DFT results

When 312 MAX phase Ti3GeC2 is calculated with MS2, the E_f is -0.92 eV/atom. We ran SCAN on defect chalcopyrite mercury gallium selenide and found that its calculated E_gap is 1.25 eV. Measurements on it find a band gap of 1.95 eV (300 K, unpolarized, optical absorption). We ran HSEsol on YAB (YAB) and found that its elastic constant C33 is 280 GPa, its elastic constant C44 is 76.4 GPa and its elastic constant C66 is 102 GPa. When it is measured, the C33 is 270.9 GPa (295 K, ultrasonic pulse-echo) and the C44 is 74.9 GPa (295 K, ultrasonic pulse-echo). When cubic rubidium calcium fluoride is calculated with revPBE+D3, the bulk modulus is 46 GPa. Measurements on RbCaF3 (Pm-3m) find a bulk modulus of 50.33 GPa (cubic perovskite, 298 K, adiabatic, from single-crystal elastic constants, ultrasonic pulse).